crystal, space group, case, functional, remark, result, experimental value
tetragonal Dy2CO, #141, -, r²SCAN, -, shear modulus 113 GPa; tensile modulus 269 GPa, -
SrPbO2, C2/c, -, r2SCAN0, -, computed band gap 3.24 eV, -
Ca2TiO4, Pbam, -, HSE06, -, "computed smallest direct band-gap energy E_g,dir 4.33 eV", -
monoclinic La2GaN3, #15, -, r²SCAN, -, formation energy per atom -1.26 eV/atom, -
trigonal SbTe2, #164, (01-11) facet, r2SCAN+rVV10, -, surface energy σ 0.30 J/m2, -
rhombohedral Al4C3, R-3m, -, HSE06, -, computed band gap 2.15 eV, "band gap 2.3 eV (single crystal, optical absorption)"
Zr2Ir, I4/mcm, -, r²SCAN, -, width of the energy window where the principal components of Re ε differ in sign 0.00 eV; chroma C* 5; L* colour parameter 79; redness (a*) -3; b* value 3; smallest eigenvalue of the plasma frequency tensor 3.40 eV, -
tetragonal CuGa5Te8, #111, -, HSE06, -, "computed smallest direct band-gap energy E_g,dir 1.00 eV", -
SrMg3SiN4, I41/a, -, r2SCANh, -, "computed smallest direct band-gap energy E_g,dir 4.22 eV; computed E_g^SOC 3.87 eV; ρ 3.64 g/cm^3; E_compound − E_competing phases -49 meV per atom", band gap 3.9 eV (approximate)
NiGa2O4, Imma, -, Boltzmann equation in the hybrid HSE06, without scattering by spins, "max-to-min anisotropy ratio of the phonon thermal conductivity at room temperature from HSE06 BTE calculations 1.03; lowest directional lattice thermal conductivity at room temperature from the Boltzmann transport equation with HSE06 34.81 W/m·K; κ_l,avg (HSE06, T = 300 K) 35.17 W/m·K", "NiGa2O4 (alloy, Fd-3m): thermal conductivity 9 W/(m K) (film, 50 nm, 295 K, time-domain thermoreflectance)"
orthorhombic NaPtGaO4, #74, temperature: 300, HSE06, -, "largest principal value of the lattice thermal conductivity tensor at room temperature (HSE06, phonon BTE) 33.76 W/m·K; Tr(κ_L)/3 of the isotope-pure crystal at room temperature from the phonon Boltzmann equation with HSE06 24.24 W/m·K; relative weight of the four-phonon channel in the scattering of phonons that carry heat, from HSE06-based Boltzmann transport at room temperature 4.0 %; mean free path above which phonons carry half of the heat at room temperature (Boltzmann transport, HSE06) 122.1 nm; lattice thermal conductivity along the a axis at room temperature from the Boltzmann transport equation with HSE06 18.80 W/m·K; HSE06-BTE κ_l ∥ b at room temperature 33.76 W/m·K", -
Gd2TiO5, Pnma, "temperature: 300, mass of: Gd, mass: 61.5", "Boltzmann equation in r2SCAN+U, with Gd's mass set to 61.5", without scattering by spins, "κ_l,avg (300 K, BTE, r2SCAN+U, mass of one element modified) 7.86 W/m·K; largest principal value of the r2SCAN+U BTE lattice thermal conductivity tensor at room temperature after mass substitution on one element 11.27 W/m·K; lattice thermal conductivity along the least conductive direction at room temperature (BTE, r2SCAN+U, atomic mass of one element modified) 6.11 W/m·K; κ_L,max/κ_L,min at room temperature with the mass of one element modified (r²SCAN+U, BTE) 1.84; isotopically pure κ_lat at room temperature (orientational average, phonon BTE, r²SCAN+U, mass substitution on one element) 7.91 W/m·K; a-axis lattice thermal conductivity at room temperature (BTE, r2SCAN+U, atomic mass of one element modified) 6.11 W/m·K", -
rhombohedral Fe3Co3Si2, #160, -, r²SCAN, -, net magnetization 1.38 μB per atom, "Fe1.5Co1.5Si (alloy, Fm-3m): saturation moment per atom 1.405 μB (1.8 K, SQUID magnetometry)"
tetragonal Ag2BeSnSe4, #82, -, r²SCAN, -, ρ 5.59 g/cm^3; E_compound − E_competing phases 1 meV per atom; cohesive energy (E_coh) 3.32 eV/atom, -
orthorhombic La3As2Se, #71, (0 1 0) facet, r²SCAN, -, surface energy σ 0.63 J/m2, -
zircon-type ScVO4, I41/amd, -, r²SCAN, -, "average sound velocity v_m 3.87 km/s; max. P-wave velocity V_P over all directions 9.15 km/s; minimum sound velocity over all directions 2.64 km/s; characteristic acoustic impedance of the polycrystalline material 29.3 MRayl; Cahill–Watson–Pohl κ_L,min at room temperature 1.24 W/m·K", -
orthorhombic Zr4GeN2, #63, -, r²SCAN, -, ρ 7.09 g/cm^3; E_compound − E_competing phases 71 meV per atom; cohesive energy (E_coh) 6.59 eV/atom; density of states at the Fermi level 0.40 per eV per atom, -
tetragonal Ag2HgSiSe4, #121, -, r²SCAN, -, "computed smallest direct band-gap energy E_g,dir 0.39 eV", -
cubic SrCaAl4, #216, -, r²SCAN, -, shear modulus 41 GPa; tensile modulus 99 GPa, -
rhombohedral Bi2GeSe4, #160, -, r2SCAN+rVV10, -, bulk modulus 35 GPa, -
rock-salt MgO, -, temperature: 300, HSE06, -, "largest principal value of the lattice thermal conductivity tensor at room temperature (HSE06, phonon BTE) 54.22 W/m·K; Tr(κ_L)/3 of the isotope-pure crystal at room temperature from the phonon Boltzmann equation with HSE06 60.91 W/m·K; relative weight of the four-phonon channel in the scattering of phonons that carry heat, from HSE06-based Boltzmann transport at room temperature 10.7 %; mean free path above which phonons carry half of the heat at room temperature (Boltzmann transport, HSE06) 41.1 nm; lattice thermal conductivity along the a axis at room temperature from the Boltzmann transport equation with HSE06 54.22 W/m·K; HSE06-BTE κ_l ∥ b at room temperature 54.22 W/m·K", thermal conductivity 60 W/(m K) (295 K)
orthorhombic Tl2TiO3, #62, -, a fit to the RPA's screening (on r2SCAN's bands), -, range-separation parameter 1.22 Å⁻¹, -
cubic Co2TiSi, #225, (2 1 1) facet, r²SCAN, -, work function 3.88 eV, -
orthorhombic ScTe2, #71, -, HSE06, -, computed band gap 0.00 eV, -
tetragonal Ca2FeAlPO3, #129, -, Boltzmann equation in the hybrid HSE06, without scattering by spins, "max-to-min anisotropy ratio of the phonon thermal conductivity at room temperature from HSE06 BTE calculations 2.06; lowest directional lattice thermal conductivity at room temperature from the Boltzmann transport equation with HSE06 4.00 W/m·K; κ_l,avg (HSE06, T = 300 K) 6.83 W/m·K", -
GeSiTe3, P-1, -, "r2SCAN with the gap of HSE06, with independent particles", -, extinction coefficient k of the film at 193 nm 2.07; film refractive index at 193 nm 1.89, -
scheelite-type BaWO4, -, -, r²SCAN, -, shear modulus 26 GPa; tensile modulus 69 GPa, -
Zr2Fe3Si, P63/mmc, (11-20) surface, r²SCAN, -, work function 4.05 eV, -
trigonal BaCu2SnS4, #152, "temperature: 900, bands: hse06, carriers: holes, doping: 19", "AMSET without the carriers' screening of phonons (r2SCAN's bands fitted to HSE06's, with spin-orbit coupling)", -, AMSET hole drift mobility at T = 900 K 4 cm²/(V s); hole drift mobility along the second-best axis at T = 900 K from AMSET 5 cm²/(V s); relative contribution of polar optical phonons to hole scattering in the pure crystal at 900 K 99 %; inverse hole lifetime due to polar phonons in the impurity-free crystal at 900 K 244.1 per ps; hole drift mobility μ computed using AMSET at a carrier density of 10¹⁹ cm⁻³ and 900 K 4 cm²/(V s); AMSET-predicted p-type electrical conductivity at a carrier density of 10¹⁹ cm⁻³ and T = 900 K 6 S/cm, -
Mg2Si2AsP3, C2, (30-1) surface, r²SCAN, -, valence band maximum below the vacuum level 5.45 eV, -
AlS, P63/mmc, -, r2SCAN+rVV10, -, average volume per atom 21.8 A^3/atom, -
MnGaAl, P4/nmm, -, r²SCAN, -, formation energy per atom -0.18 eV/atom, -